HfCuGa2 intermetallic in No. 63 by r2SCAN+SOC => DOS near EF (about ±0.2 eV) 0.437 states/eV per atom
MgInBr3 (magnesium indium bromide) in No. 62 by r2SCAN+rVV10 => directionally averaged hole effective mass (harmonic mean) 0.953 m_e
CsRbPb2Br6 in P4/mmm, +1.2% shear strain between [110] and [001] by TASK => calculated band gap 3.05 eV
Y2Zn2Tl in P4/mbm by PET-OMAD-S (machine-learned potential) => volume 22.1 Å³ per atom
SrP (strontium phosphide) in No. 12 by r2SCAN+D4 => DOS near EF (about ±0.2 eV) 0.508 states/eV per atom
UCo2Ni2In intermetallic in No. 115 by r2SCAN+rVV10 => formation energy per atom -0.06 eV per atom
RhC4N2H4Br2 in No. 65 by r2SCAN+rVV10 => volume 12.4 Å³ per atom
L12 Pd3Ti, -2% (111) biaxial strain by DFT (PBEsol) => volume 14.1 Å³ per atom [expt.: unstrained Pd3Ti (Pm-3m): volume = 13.94 Å³/atom (diffraction)]
CrFe3Te4 (chromium iron telluride) in No. 215 by DFT-LDA (remark: doubtful: it includes the strain energy of another functional's geometry) => formation energy per atom 0.34 eV per atom
Hf2CuAs4 (hafnium copper arsenide) in No. 115 by PET-MAD-S 1.6 (machine-learned potential) => VRH shear modulus G 51.30 GPa, E_VRH 132.8 GPa, c11 189.3 GPa, c12 89.94 GPa, c13 73.31 GPa, c33 137.5 GPa
BaRh3Cu2 intermetallic in No. 191 by DFT (PBEsol) => formation energy per atom 0.01 eV per atom
Nb2CrAg in P4/mmm by revTPSS (remark: doubtful: it relaxed to a cell whose proportions differ from the given one's by over 8%) => formation energy per atom 0.23 eV per atom
Ba2ReNiO6 (barium rhenium nickel oxide) in No. 225 by PBEsol+U => DOS near EF (about ±0.2 eV) 0.677 states/eV per atom, DOS spin polarization near EF 16.29 %, maximum local spin moment 1.373 Bohr magnetons [expt.: Ba2ReNiO6 (six-layer hexagonal, P3m1): ordered moment = 1.6 μB (for Ni, along c, neutron powder diffraction)]
Na2MnS2 (sodium manganese sulfide) in No. 72, fixed Na2CoS2 cell by r2SCAN meta-GGA => total magnetic moment per atom 1.00 μB per atom
C2H6Cl5TaTe in Cmc21 by DSH => calculated band gap 3.95 eV
CsCd4Bi3 intermetallic in No. 123, [110] axis strained uniaxially by -1.2% by r2SCAN meta-GGA => ⟨ε⊥⟩ 0.499 %